DFT results

| Crystal | Space group | Case | experiment | Method | Remark | Theoretical band gap [eV] |
|---|---|---|---|---|---|---|
| TaCo4Al5 | P4/mmm | - | - | r2SCAN+SOC | - | 0.00 |
| Li2InAlSSe3 | P1 | - | - | optB86b-vdW+U | - | 2.34 |
| AuGa intermetallic | Pnma | - | band gap 0 eV (a metal, no gap) | HISS | doubtful: it relaxed to a cell whose proportions differ from the given one's by over 8% | 0.00 |
| C7H6N4S | P-1 | pressurized to 1.5 GPa | - | HSE06+D3(BJ) | - | 2.74 |
| Bi2Ge2O7 | Fd-3m | - | - | r2SCANh | - | 3.73 |
| beta-ZnB4O7 | - | - | - | HSE06 hybrid DFT | - | 7.60 |
| titanium sulfide (Ti3S5) | C2/c | - | - | GFN1-xTB (tight binding) | - | 0.00 |
| Ca4Zn2N2BiSb | P4/mmm | shear strain of +1.5% between the [001] and [110] directions | - | HSE06 hybrid DFT | - | 0.00 |